DFT results

PBEsol run on CoAu2In3 (space group P3m1) finished: spin polarisation near the Fermi level = -39.91 %, maximum spin magnetic moment on a single atom = 1.459 Bohr magnetons
PBEsol run on anti-ThCr2Si2-type Er2BiO2, at 4 GPa finished: spin polarisation near the Fermi level = -95.58 %, maximum spin magnetic moment on a single atom = 2.699 Bohr magnetons
PBE run on W2TiVO8 (space group Immm, no. 71), +1.2% biaxial strain in the (001) plane (remark: not the ground state) finished: spin polarisation near the Fermi level = 24.71 %, average in-plane stress (σxx + σyy)/2 (tensile > 0) = 6.639 GPa
PBE run on IrCo2 (space group C2/c, no. 15), -1.5% biaxial strain in the (001) plane finished: spin polarisation near the Fermi level = 3.17 %, maximum spin magnetic moment on a single atom = 1.472 Bohr magnetons, average in-plane stress (σxx + σyy)/2 (tensile > 0) = -7.473 GPa
PBEsol run on Fe2Pd (space group I4/mmm, no. 139) (remark: doubtful) finished: spin polarisation near the Fermi level = -59.82 %
PBEsol run on Hf4CrN5 (space group I4/m, no. 87), -3% biaxial strain in the (001) plane finished: spin polarisation near the Fermi level = -1.06 %, average in-plane stress (σxx + σyy)/2 (tensile > 0) = -25.46 GPa
WC run on Mn3Ga (space group Pm-3n, no. 223) (remark: not the ground state) finished: spin polarisation near the Fermi level = 34.07 %, maximum spin magnetic moment on a single atom = 0.432 Bohr magnetons; vs lab value: Mn3Ga (I4/mmm): ordered moment 2 μB (powder, for Mn, neutron diffraction)
PBE run on MnFeNiO4 (space group Imma, no. 74), at 7.5 GPa (remark: doubtful: the average over energy may be far from the value at the Fermi level itself, and can even change the other way) finished: spin polarisation near the Fermi level = 70.41 %
SCAN run on ordered FeSe0.5Te0.5 (space group P-3m1, no. 164) finished: spin polarisation near the Fermi level = -40.99 %, maximum spin magnetic moment on a single atom = 3.182 Bohr magnetons
PBE run on LaCeH6 (space group R-3m, no. 166), +3% biaxial strain in the (11-20) plane, other dimensions held finished: spin polarisation near the Fermi level = 99.03 %, maximum spin magnetic moment on a single atom = 0.956 Bohr magnetons, energy difference ΔE with respect to the unstrained lattice = 10.45 meV per atom, average in-plane stress (σxx + σyy)/2 (tensile > 0) = 5.365 GPa
PBEsol run on HfVO4 (space group P21/c), -1.6% uniaxial strain along [010] (remark: doubtful: the average over energy may be far from the value at the Fermi level itself, and can even change the other way) finished: spin polarisation near the Fermi level = 95.61 %
PBE run on ordered Sr0.5Ca0.5RuO3 (space group P4/mmm, no. 123), at 12 GPa finished: spin polarisation near the Fermi level = 5.70 %
LDA run on MnFePtNi (space group Cmmm, no. 65), at 3 GPa finished: spin polarisation near the Fermi level = -2.52 %, maximum spin magnetic moment on a single atom = 2.325 Bohr magnetons
SCAN run on SrMnSi2 (space group I4/mmm, no. 139), at 2 GPa finished: spin polarisation near the Fermi level = -18.03 %, maximum spin magnetic moment on a single atom = 2.629 Bohr magnetons
PBEsol run on Bi2RuFeO6 (space group R3, no. 146), +2% biaxial strain in the (0001) plane finished: spin polarisation near the Fermi level = 19.00 %, maximum spin magnetic moment on a single atom = 3.610 Bohr magnetons, energy difference ΔE with respect to the unstrained lattice = 7.193 meV per atom, average in-plane stress (σxx + σyy)/2 (tensile > 0) = 4.961 GPa
LDA run on Co5Mo3 (space group R32, no. 155), on the lattice of W5Mo3 finished: spin polarisation near the Fermi level = 0.50 %, maximum spin magnetic moment on a single atom = 0.669 Bohr magnetons
PBEsol run on CrNb3S6 (space group P6_322, no. 182), +0.5% biaxial strain in the (10-10) plane finished: spin polarisation near the Fermi level = 51.75 %, maximum spin magnetic moment on a single atom = 2.484 Bohr magnetons, average in-plane stress (σxx + σyy)/2 (tensile > 0) = 0.994 GPa
rev-vdW-DF2 run on LiP2VSe6 (space group C2) finished: spin polarisation near the Fermi level = 100 %, maximum spin magnetic moment on a single atom = 1.814 Bohr magnetons
PBEsol run on Mn3InN (space group Pm-3m, no. 221) finished: spin polarisation near the Fermi level = -44.37 %, maximum spin magnetic moment on a single atom = 1.086 Bohr magnetons
PBEsol run on TiVO4 (space group Pc, no. 7) (remark: doubtful: the average over energy may be far from the value at the Fermi level itself, and can even change the other way) finished: spin polarisation near the Fermi level = 82.31 %
LDA run on Ba2SiVS6 (space group P-3m1, no. 164), on the lattice of Ba2TiVS6 (remark: doubtful) finished: spin polarisation near the Fermi level = 85.34 %, maximum spin magnetic moment on a single atom = 0.913 Bohr magnetons
PBE run on Fe3Pd4Ni2Si3 (space group P-3m1, no. 164) finished: spin polarisation near the Fermi level = -53.25 %, maximum spin magnetic moment on a single atom = 2.800 Bohr magnetons
PBE run on Ru2FeSi (space group Fm-3m, no. 225) finished: spin polarisation near the Fermi level = 51.85 %, orientationally averaged unscreened plasma frequency = 4.361 eV, direction-averaged resistivity scaling figure of merit (ρ0λ) = 10.50 10⁻¹⁶ Ω m²
r2SCAN run on inverse spinel triiron tetraoxide (remark: doubtful: the average over energy may be far from the value at the Fermi level itself, and can even change the other way) finished: spin polarisation near the Fermi level = -79.02 %
PBEsol run on Ca2SnVO6 (space group P4/mmm, no. 123) finished: spin polarisation near the Fermi level = 87.13 %
PBEsol run on CeC3O6H3 (space group R3m, no. 160), -2% biaxial strain in the (0001) plane finished: spin polarisation near the Fermi level = 90.35 %, maximum spin magnetic moment on a single atom = 0.948 Bohr magnetons, energy difference ΔE with respect to the unstrained lattice = 4.334 meV per atom, average in-plane stress (σxx + σyy)/2 (tensile > 0) = -3.044 GPa
optB88-vdW run on CaIrO3 (space group Cmcm), at 4 GPa finished: spin polarisation near the Fermi level = -5.89 %
LAK run on HfRu2NbO8 (space group P2/m, no. 10) (remark: doubtful) finished: spin polarisation near the Fermi level = -83.32 %, maximum spin magnetic moment on a single atom = 1.146 Bohr magnetons
PBEsol run on Ba2CeMoS6 (space group P4/mmm, no. 123) finished: spin polarisation near the Fermi level = 31.97 %, maximum spin magnetic moment on a single atom = 0.940 Bohr magnetons
LDA run on Fe3CoMnNi (space group P4mm, no. 99), +3.6% shear strain between [001] and [110] finished: spin polarisation near the Fermi level = 2.83 %, maximum spin magnetic moment on a single atom = 1.513 Bohr magnetons, energy difference ΔE with respect to the unstrained lattice = 8.176 meV per atom, τ = 7.393 GPa
PBEsol run on CoTi (space group Pm-3m) (remark: doubtful) finished: spin polarisation near the Fermi level = 16.33 %
r²SCAN+rVV10 run on CoSnF6 (space group Fm-3m, no. 225) finished: spin polarisation near the Fermi level = -100 %, maximum spin magnetic moment on a single atom = 2.610 Bohr magnetons